DFT results

At the DFT-HSE06 level, In4Al3As2Sb5 [R3m] shows a volume per atom of 30.6 Å^3/atom.
At the DFT-r2SCAN level, KGeO6I [P312] (remark: doubtful) shows a mh* (harmonic average over directions) of 4.956 m_e.
At the DFT-r2SCAN level, ordered Mg0.125Zn0.875O [P3m1] (+3% equibiaxial strain in (0001)) shows a lattice strain perpendicular to the (0001) planes of -3.378 %.
At the DFT-HSE06 level, CsSnBr3 [I4/mcm] shows a computed Eg^dir of 1.158 eV.
At the DFT (LDA) level, WTa [Fd-3m] (cell parameters taken from WMo) shows an electronic DOS in a window of about ±0.2 eV centered on the Fermi energy of 0.592 states/eV per atom.
At the MACE-MPA-0 (machine-learned potential) level, BeZn4SSe4 [R3m] shows a volume per atom of 21.8 Å^3/atom.
At the DFT-PBEsol level, CsO4Br [F-43m] shows an incompressibility of 12 GPa.
At the r2SCAN+D3(BJ) level, Zr2TiSe4S2 [C2/m] shows an E_f of -1.57 eV atom⁻¹.
At the PET-OMat-S (machine-learned potential) level, BaAg2GeSSe3 [P1] (+1% uniaxial strain along [100]) (remark: without LO-TO splitting) shows a maximum zone-center phonon frequency (no LO-TO splitting) of 338 cm^-1.
According to DFT-PBEsol, KPS2 [P-3m1] has an incompressibility of 52 GPa.
At the SevenNet-l3i5 (machine-learned potential) level, ScHf3Zr2 [P-62m] shows an E_f of -0.03 eV atom⁻¹.
According to r2SCAN+rVV10, Co2Si [Fm-3m] (-2% equibiaxial strain in (001)) has a volume per atom of 11.6 Å^3/atom. As measured, unstrained Co2Si (Pnma) has a volume of 10.89 Å³/atom (diffraction).
At the DFT-r2SCAN level, ZnFe7N2 [I4/mmm] shows an E_f of 0.03 eV atom⁻¹.
According to DFT-r2SCAN, CsAgBr2 [P4/mmm] (remark: doubtful: the cell and its end members may not have kept one structure) has an energy of mixing ΔE_mix (reference states: AgBr and CsBr, both in space group Fm-3m) of 281.4 meV per atom.
At the DFT-PBEsol level, Ag2CuAsS4 [I-4] shows an E_f of -0.14 eV atom⁻¹.
According to DFT-PBEsol, LaRh2AsP [I4mm] has a stiffness matrix element C33 of 101.6 GPa, a stiffness matrix element C44 of 32.65 GPa, a direction-averaged Drude plasma frequency of 4.183 eV, a free-carrier plasma energy in the ab plane of 3.798 eV, a c-axis Drude plasma frequency of 4.863 eV and a directionally averaged resistivity–mean free path product of 11.87 10⁻¹⁶ Ω m².